Calculated properties

HISS predicts that Sr₄CoCuAg₂N₂ [No. 139] has an average DOS within approximately ±0.2 eV of the Fermi level of 0.352 states/eV per atom, a spin polarization near the Fermi level of -15.93 % and a highest spin moment of any atom of 1.848 Bohr magnetons.

As measured, MnSb2 (Pnnm) has an ordered moment of 2.7 μB (for Mn, 4 K, powder neutron diffraction). LDA (VWN) gives MnSb₂ [No. 140] an average DOS within approximately ±0.2 eV of the Fermi level of 0.562 states/eV per atom and a highest spin moment of any atom of 3.208 Bohr magnetons.

r2SCAN gives InGa4P2Sb3 [R3m] (at 1 GPa) an average DOS within approximately ±0.2 eV of the Fermi level of 0.028 states/eV per atom.

PBEsol gives MgAg₂SiTe₄ [No. 121] a cell volume per atom of 30.4 A^3/atom.

HISS gives Ga₂Al₃As₅ [No. 119] a calculated min. direct gap of 2.352 eV.

HSE06 predicts that W₂PtRu [No. 38] has an average DOS within approximately ±0.2 eV of the Fermi level of 0.636 states/eV per atom.

HSE06 predicts that AgAsSnS₄ [No. 74] has a calculated band gap Eg of 0.96 eV.

r2SCAN+D3(BJ) predicts that Zr₄Ta₄Se₃S [No. 107] (with the lattice vectors of Ti₄Ta₄Se₃S) (remark: without LO-TO splitting) has a top zone-centre optical mode of 407 cm-1.

WC gives CdAg [No. 141] (with the lattice vectors of AuAg) an average DOS within approximately ±0.2 eV of the Fermi level of 0.279 states/eV per atom and a ⟨vF⟩ of 13.47 10⁵ m/s.

TM predicts that AgPt₂Zn [No. 119] has a cell volume per atom of 15.1 A^3/atom.

HSE06 predicts that K₂SnWO₆ [No. 225] has a calculated band gap Eg of 4.48 eV.

BEEF-vdW gives TiCuZnIn [No. 216] (remark: without LO-TO splitting) a top zone-centre optical mode of 194 cm-1.

PET-OMat-S (machine-learned potential) gives Ni₂Cu₂Al [No. 139] (+1% biaxial strain parallel to (001)) a cell volume per atom of 11.7 A^3/atom.

AM05 gives NiCu₃ [No. 123] a cell volume per atom of 10.9 A^3/atom.

MACE-MPA-0 (machine-learned potential) gives NbIr₅ [No. 65] (remark: without LO-TO splitting) a top zone-centre optical mode of 197 cm-1.

PBEsol gives ZrMo₂CN₂ [No. 44] (remark: without LO-TO splitting) a top zone-centre optical mode of 671 cm-1.